{"formula": "CuAl2-type CuIn2", "xc": "DFT (PBEsol)", "bulk modulus [GPa]": 77}
{"formula": "In2MnHf2S6", "sg": "C2/m", "xc": "LAK", "computed band gap [eV]": 1.09}
{"formula": "CeOsSi3", "sg": "I4mm", "case": "(100) surface, 8.3 Å film", "xc": "PET-OMat-S (machine-learned potential)", "surface energy [J/m2]": 1.41}
{"formula": "Fe4PdNi7", "sg": "P-1", "case": "(001) surface, 18.4 Å film", "xc": "hybrid DFT (HSE06)", "magnetic moment [μB/atom]": 1.59}
{"formula": "TiTaB3", "sg": "Cmcm", "case": "(001) surface, 6.1 Å film", "xc": "HSE03", "computed band gap [eV]": 0.00}
{"formula": "Pt3S2Se2Te2", "sg": "P3m1", "xc": "OFR2", "density of states within about 0.4 eV of the Fermi level [states/eV per atom]": 0.320}
{"formula": "CaMn2SnO6", "sg": "R3", "case": "Sn-site In (InSn), 1 out of 4", "xc": "hybrid DFT (HSE06)", "remark": "doubtful: it includes the strain energy of another functional's geometry", "substitution energy [eV]": 1.38}
{"formula": "CsTl2NbTe4(001) slab", "sg": "I-42m", "case": "13.5 Å thick", "xc": "DFT (PBEsol)", "surface energy [J/m2]": 0.10}
{"formula": "Ti2MoCo", "sg": "P4/mmm", "xc": "rev-vdW-DF2", "magnetic moment [μB/atom]": 0.07}
{"formula": "LiMgH3", "sg": "R-3", "xc": "DFT (PBEsol)", "shear modulus (Hill average) [GPa]": 28.69, "Young's modulus (Hill average) [GPa]": 68.83, "elastic constant C11 [GPa]": 88.94, "elastic constant C12 [GPa]": 29.53, "elastic constant C13 [GPa]": 11.40}
{"formula": "strontium trisulfide", "sg": "P-42_1m", "xc": "DFT (PBEsol)", "elastic constant C13 [GPa]": 22.28, "elastic constant C33 [GPa]": 82.02, "elastic constant C44 [GPa]": 29.86, "Poisson's ratio (Hill average)": 0.234, "longitudinal speed of sound in a polycrystal [km/s]": 4.928, "transverse speed of sound in a polycrystal [km/s]": 2.906}
{"formula": "Ba3MgAg2(110) slab", "sg": "P4/mmm", "case": "11.4 Å thick", "xc": "MS-B86bl", "remark": "doubtful: it includes the strain energy of another functional's geometry", "surface energy [J/m2]": 0.35}
{"formula": "Ru2Ir3Zn(101) slab", "sg": "P4/mmm", "case": "13.1 Å thick", "xc": "vdW-DF", "work function [eV]": 4.25}
{"formula": "Ti2NbCN2", "sg": "I4/mmm", "case": "neutral Ti vacancy, 30-atom cell, from the pure elements", "xc": "PET-OMAD-S (machine-learned potential)", "formation energy [eV]": 3.86}
{"formula": "Fe2Pt2PdNi2(100) slab", "sg": "C2/m", "case": "8.1 Å thick", "xc": "PBEsol+SOC", "work function [eV]": 4.64}
{"formula": "Ti4Al5", "sg": "I4/mmm", "case": "neutral Ti-on-Al antisite defect (TiAl) (next to 8 Al and 4 Ti), supercell size: 27 atoms", "xc": "DFT (r2SCAN)", "density of states within about 0.4 eV of the Fermi level [states/eV per atom]": 0.789}
{"formula": "Y3RhAlIn2Ge2", "sg": "Ama2", "xc": "hybrid DFT (HSE06)", "remark": "doubtful: it includes the strain energy of another functional's geometry", "formation energy [eV/atom]": -0.93}
{"formula": "SrAsH", "sg": "R3m", "case": "neutral vacant H site (VH), supercell size: 48 atoms", "xc": "MGGAC", "remark": "doubtful: the moment doesn't fit the electron count, so bands are partly filled on this k-mesh", "net spin moment of the cell [μB]": 0.512, "largest spin moment on one atom [μB]": 0.164}
{"formula": "Pb5CdS3Se3", "sg": "Pmm2", "case": "neutral Li interstitial (Li_{i}), pure-element reservoirs, 24-atom supercell", "xc": "DFT-LDA", "remark": "doubtful: it includes the strain energy of another functional's geometry", "formation energy [eV]": -0.68}
{"formula": "TiV3O6", "sg": "R3m", "case": "neutral Ti-on-V antisite (site 3 of 3), 30-atom cell, from the pure elements", "xc": "DFT (r2SCAN)", "remark": "doubtful", "formation energy [eV]": -1.46}
{"formula": "C1b NiMnSb", "measured": "a = 5.905 Å (diffraction)", "xc": "DFT (PBEsol)", "lattice constant a [Å]": 5.820}
{"formula": "NiAg11Sn4", "sg": "Pmm2", "case": "Sn-site Bi (BiSn) (site 1 of 4), 1 out of 8", "xc": "hybrid DFT (HSE06)", "density of states within about 0.4 eV of the Fermi level [states/eV per atom]": 0.274}
{"formula": "LaScPt2Ge2(10-10) slab", "sg": "P-3m1", "case": "11.3 Å thick", "xc": "vdW-DF-C09", "work function [eV]": 4.61}
{"formula": "BaTi2Nb2O6", "sg": "P4/mmm", "case": "neutral vacant O site (VO) (3-fold site), pure-element reservoirs, 33-atom supercell", "xc": "BEEF-vdW", "remark": "doubtful: it includes the strain energy of another functional's geometry", "formation energy [eV]": 5.70}